Simulation summary

r2SCAN+U run on Ni7Ti2O11 (C2/m, monoclinic) finished: formation energy per atom = -1.81 eV atom⁻¹
r2SCAN+rVV10 run on AcMoBO6 (P21, monoclinic) finished: formation energy per atom = -2.89 eV atom⁻¹
r2SCANh run on Ni3TeO6 (R-3) finished: formation energy per atom = -1.32 eV atom⁻¹; vs experimental value: Ni3TeO6 (R3): formation enthalpy -1265 kJ/mol (powder, 298 K, transpiration vapour pressure)
DFT (PBE) run on titanium oxybromide (TiOBr) (Pmmn, orthorhombic) finished: formation energy per atom = -2.13 eV atom⁻¹
r2SCAN+rVV10 run on Sr2BN2Br (R-3m) finished: formation energy per atom = -1.64 eV atom⁻¹
r2SCAN+U run on TlFe2O4 (Fd-3m, cubic) finished: formation energy per atom = -1.32 eV atom⁻¹
DFT (r2SCAN) run on Dy2Mg2AuGe3 (P63/mmc, hexagonal) finished: formation energy per atom = -0.69 eV atom⁻¹
r2SCAN+D4 run on anti-CdI2-type silver(I) oxide finished: formation energy per atom = -0.08 eV atom⁻¹; vs experimental value: Ag2O (Pn-3m): formation enthalpy -31 kJ/mol (298 K, Kubaschewski thermochemical tables)
DFT (r2SCAN) run on Al2IrO6 (P42/mnm) finished: formation energy per atom = -2.13 eV atom⁻¹
DFT (r2SCAN) run on LiMgNi2H6 (Fm-3m, cubic) finished: formation energy per atom = -0.27 eV atom⁻¹
DFT (PBE) run on Li2ScAl (Fm-3m, cubic) finished: formation energy per atom = -0.16 eV atom⁻¹
r2SCAN+rVV10 run on U3Sb2As3 (P21/m, monoclinic) finished: formation energy per atom = -0.85 eV atom⁻¹
DFT (PBE) run on CuAuF5 (P-1, triclinic) finished: formation energy per atom = -1.25 eV atom⁻¹
r2SCAN+rVV10 run on scheelite-type potassium perruthenate finished: formation energy per atom = -1.24 eV atom⁻¹
r2SCAN+U run on LiMnSi2O6 (Cmce, orthorhombic) finished: formation energy per atom = -2.71 eV atom⁻¹
r2SCAN+rVV10 run on K3PdP2I (Cmcm, orthorhombic) finished: formation energy per atom = -0.90 eV atom⁻¹
DFT (r2SCAN) run on GdAl2 (Fd-3m, cubic) finished: formation energy per atom = -0.57 eV atom⁻¹
DFT (r2SCAN) run on Hf2Re3Ir (P63/mmc, hexagonal) finished: formation energy per atom = -0.56 eV atom⁻¹
DFT (r2SCAN) run on barium zinc fluoride (BaZnF4) (Cmc21, orthorhombic) finished: formation energy per atom = -3.41 eV atom⁻¹
DFT (r2SCAN) run on Ca2Zn2GeN4 (R-3m, rhombohedral) finished: formation energy per atom = -0.46 eV atom⁻¹
DFT (r2SCAN) run on SrPbI (P4/nmm) finished: formation energy per atom = -1.18 eV atom⁻¹
DFT (r2SCAN) run on Na3TlCeO5 (P-1, triclinic), spin-restricted finished: formation energy per atom = -2.06 eV atom⁻¹
DFT (r2SCAN) run on BaPbTc2O6 (Fm-3m, cubic) finished: formation energy per atom = -1.95 eV atom⁻¹
DFT (r2SCAN) run on CsLuBr3 (P63/mmc, hexagonal) finished: formation energy per atom = -1.86 eV atom⁻¹
DFT (r2SCAN) run on Ti3P (Cmcm) finished: formation energy per atom = -0.90 eV atom⁻¹
r2SCAN+rVV10 run on Hg3SCl2 (P-1, triclinic) finished: formation energy per atom = -0.55 eV atom⁻¹
DFT (r2SCAN) run on FeCo2ZnC (C2/m, monoclinic) finished: formation energy per atom = 0.10 eV atom⁻¹
DFT (r2SCAN) run on Cs2PdI3Br3 (P4/mmm, tetragonal) finished: formation energy per atom = -1.06 eV atom⁻¹
DFT (r2SCAN) run on NaMgMn2Se4 (I-4, tetragonal) finished: formation energy per atom = -1.01 eV atom⁻¹
hybrid DFT (HSE06) run on MgBeTeS (P3m1) finished: formation energy per atom = -1.04 eV atom⁻¹
DFT (PBE) run on TlNi2Se3 (R-3m, rhombohedral) finished: formation energy per atom = -0.34 eV atom⁻¹
DFT (r2SCAN) run on HfNbB3 (Cmcm) finished: formation energy per atom = -0.97 eV atom⁻¹